{"formula": "NbW3S5Te3", "sg": "Cm", "xc": "r²SCAN+D3(BJ)", "remark": "doubtful", "density of states N(E) averaged over approximately E_F ± 0.4 eV [states/eV per atom]": 0.236}
{"formula": "TaMoS4", "sg": "#187", "case": "point defect P_S (next to 3 Mo), 1 out of 16", "xc": "PBE+D3(BJ)", "remark": "doubtful", "density of states N(E) averaged over approximately E_F ± 0.4 eV [states/eV per atom]": 0.442}
{"formula": "TaNbCo4", "sg": "#216", "case": "point defect Va_Ta[0], 24-atom host supercell", "xc": "PBEsol", "density of states N(E) averaged over approximately E_F ± 0.4 eV [states/eV per atom]": 1.399, "total magnetic moment per cell [μ_B]": 0.051, "largest atomic spin magnetic moment [μ_B]": 0.005}
{"formula": "CeB2C2", "sg": "#127", "experimental value": "ordered moment 1.5 μB (for Ce, 4.7 K, neutron powder diffraction)", "xc": "PBEsol", "remark": "doubtful: the run may have ended in a false, metastable or unconverged electronic or spin state", "density of states N(E) averaged over approximately E_F ± 0.4 eV [states/eV per atom]": 0.636, "largest atomic spin magnetic moment [μ_B]": 0.000}
{"formula": "TaWS3Se", "sg": "#156", "xc": "LDA+SOC", "density of states N(E) averaged over approximately E_F ± 0.4 eV [states/eV per atom]": 0.339}
{"formula": "Al2CS", "sg": "#166", "case": "point defect Va_C[0], 28-atom host supercell", "xc": "PBEsol", "density of states N(E) averaged over approximately E_F ± 0.4 eV [states/eV per atom]": 0.161}
{"formula": "NbW2MoS8", "sg": "#187", "case": "point defect W_i[0], 36-atom host supercell", "xc": "GFN1-xTB (tight binding)", "remark": "doubtful: the cells may differ in a second way, such as a distortion that only some of them made, so their differences needn't come from the stated change", "density of states N(E) averaged over approximately E_F ± 0.4 eV [states/eV per atom]": 0.423}
{"formula": "GeSi2C2Sn", "sg": "#156", "case": "point defect In_Si (site 2 of 4), 1 out of 12", "xc": "PBE", "density of states N(E) averaged over approximately E_F ± 0.4 eV [states/eV per atom]": 0.160}
{"formula": "Hf4WC5", "sg": "#71", "xc": "WC", "density of states N(E) averaged over approximately E_F ± 0.4 eV [states/eV per atom]": 0.262}
{"formula": "CoNi3Si8", "sg": "#221", "xc": "SCAN", "remark": "doubtful", "density of states N(E) averaged over approximately E_F ± 0.4 eV [states/eV per atom]": 0.144}
{"formula": "Ta2SiGe", "sg": "#25", "case": "point defect Sn_Si, 1 out of 8", "xc": "r2SCAN", "density of states N(E) averaged over approximately E_F ± 0.4 eV [states/eV per atom]": 0.386}
{"formula": "IrSn2", "sg": "#225", "case": "point defect Al_Sn, 1 out of 16", "xc": "PBEsol", "density of states N(E) averaged over approximately E_F ± 0.4 eV [states/eV per atom]": 0.449}
{"formula": "Ge7C", "sg": "#164", "xc": "optB86b-vdW", "density of states N(E) averaged over approximately E_F ± 0.4 eV [states/eV per atom]": 0.127}
{"formula": "Sn5Ge3Si2", "sg": "#160", "case": "point defect Al_Sn (next to 3 Ge and 1 Sn), with 6.67% aluminum", "xc": "r2SCAN", "density of states N(E) averaged over approximately E_F ± 0.4 eV [states/eV per atom]": 0.107}
{"formula": "MoSi2-type Hf2Cu", "sg": "I4/mmm", "xc": "PBE", "density of states N(E) averaged over approximately E_F ± 0.4 eV [states/eV per atom]": 0.569}
{"formula": "L10 PtPd", "sg": "P4/mmm", "case": "neutral Pt vacancy, under -0.5% of biaxial strain in the (001) plane, 32-atom cell", "xc": "PBEsol", "remark": "doubtful", "density of states N(E) averaged over approximately E_F ± 0.4 eV [states/eV per atom]": 1.507}